With r²SCAN+U, we obtain for a configurationally random alloy of YTi0.875Al0.125O3 (space group Pnma) an average volume per atom of 11 A^3/atom.
Calculations on Ba2CaMoO6 (space group Fm-3m) with DFT (r2SCAN) yield an average volume per atom of 15 A^3/atom. In the lab, it shows a volume of 14.71 Å³/atom (diffraction).
With r²SCAN+U, we obtain for VMg6O8 (space group Fm-3m) an average volume per atom of 10 A^3/atom.
Calculations on TaY3O7 (space group Cmcm) with DFT (r2SCAN) yield an average volume per atom of 13 A^3/atom. Measurements on TaY3O7 (C2221) find a volume of 13.17 Å³/atom (diffraction).
Calculations on PtLaCa (space group F-43m) with DFT (r2SCAN) yield an average volume per atom of 30 A^3/atom.
Calculations on C10Cl8 (space group P21/c) with r²SCAN+rVV10 yield an average volume per atom of 17 A^3/atom. In experiments on C10Cl8 (P21/c), the volume is 17.48 Å³/atom (100 K, diffraction).
With r²SCAN+rVV10, we obtain for Pt2MnTe6 (space group C2/m) an average volume per atom of 27 A^3/atom.
With r²SCAN+U, we obtain for Fe11O12 (space group P-1) an average volume per atom of 10 A^3/atom.
With r²SCAN+rVV10, we obtain for a configurationally random alloy of GaAlSb (Ga content 88.9%) (space group F-43m) an average volume per atom of 29 A^3/atom.
With DFT (r2SCAN), we obtain for a random alloy of Mg0.5Zn0.5SiN2 (space group Pna21) an average volume per atom of 10 A^3/atom.
Calculations on a random alloy of CdGe0.5Si0.5As2 (space group I-42d) with r²SCAN+rVV10 yield an average volume per atom of 24 A^3/atom.
Calculations on Sc2BaSi3O10 (space group P21/m) with DFT (r2SCAN) yield an average volume per atom of 12 A^3/atom. In the lab, it shows a volume of 12.37 Å³/atom (diffraction).